CHGNet 0.3.0 (machine-learned potential) gives Rb2SnF6 (P-3m1) a bulk modulus B of 19 GPa.

MACE-MPA-0+D3(BJ) (machine-learned potential) gives NaSrIn3P4 (P-43m) a bulk modulus B of 53 GPa.

MACE-MPA-0 (machine-learned potential) gives SrCaRu2O6 (P4/mmm) a bulk modulus B of 172 GPa.

DFT (PBEsol) gives Ni2AgSn (Fm-3m) a bulk modulus B of 159 GPa.

PET-MAD-S 1.6 (machine-learned potential) predicts that Pb5C4Ge (R3m) has a bulk modulus B of 68 GPa.

SevenNet-0 (machine-learned potential) gives Ni4In3Si3 (Pm) (remark: doubtful: it relaxed to a cell whose proportions differ from the given one's by over 8%) a bulk modulus B of 66 GPa.

DFT-LDA gives B2NP (P3m1) a bulk modulus B of 230 GPa.

Tersoff (force field) predicts that SiGe (Imm2) has a bulk modulus B of 86 GPa.

SevenNet-0+D3(BJ) (machine-learned potential) predicts that ZrTiS2Se2 (P3m1) has a bulk modulus B of 46 GPa.

DFT (PBE) gives Tl6Sb5Bi (P-4m2) a bulk modulus B of 29 GPa.

PET-OMAD-S+D3(BJ) (machine-learned potential) predicts that Ga4Te2SeS (Cm) has a bulk modulus B of 36 GPa.

PET-OMAD-S (machine-learned potential) gives Nb2AsP (Imm2) a bulk modulus B of 167 GPa.

MACE-MPA-0 (machine-learned potential) predicts that RuTiV2O8 (Imm2) has a bulk modulus B of 201 GPa.

DFT (PBEsol) gives PdNi3 (Cmmm) a bulk modulus B of 216 GPa.

PET-OMat-S (machine-learned potential) gives Cu2CdPb (Fm-3m) a bulk modulus B of 68 GPa.

DFT (PBEsol) gives GaAlNP (P3m1) a bulk modulus B of 118 GPa.

PBE+D3 predicts that double perovskite Cs2AgSbBr6 (Fm-3m) has a bulk modulus B of 26 GPa.

PET-MAD-S 1.6 (machine-learned potential) gives Pb2CGe (R3m) a bulk modulus B of 54 GPa.

SevenNet-0 (machine-learned potential) predicts that kappa-Co3AlC (Pm-3m) has a bulk modulus B of 226 GPa.

SevenNet-0+D3(BJ) (machine-learned potential) gives MgCdS2 (R3m) a bulk modulus B of 59 GPa.

DFT-LDA predicts that BaSrF4 (P4/mmm) has a bulk modulus B of 87 GPa.

EAM (force field) predicts that CoNi2Pd2 (R3m) has a bulk modulus B of 157 GPa.

DFT (PBE) gives alpha-GeTe (R3m) a bulk modulus B of 33 GPa. In experiments on it, the bulk modulus is 36.7 GPa (resonant ultrasound spectroscopy at room temperature).

PET-OMAD-S (machine-learned potential) predicts that NaKHgTe2 (P-4m2) has a bulk modulus B of 24 GPa.

RPBE gives CdTiO2Se (P4/mmm) a bulk modulus B of 98 GPa.

DFT (PBEsol) gives L10 CoPt (P4/mmm) a bulk modulus B of 253 GPa.

r2SCAN meta-GGA predicts that Ge3Sn (P-4m2) has a bulk modulus B of 60 GPa.

r2SCAN meta-GGA predicts that CaNb2O6 (Fm-3m) has a bulk modulus B of 204 GPa.

PET-OMat-S (machine-learned potential) predicts that PtCoNi2B2 (Fmm2) has a bulk modulus B of 256 GPa.

MACE-MPA-0 (machine-learned potential) gives CaGa2Si2O8 (P-3c1) a bulk modulus B of 90 GPa.

r2SCAN meta-GGA gives Ga3AlO6 (R3) a bulk modulus B of 240 GPa.

PBEsol+U gives FeSbI (Pmn21) a bulk modulus B of 72 GPa.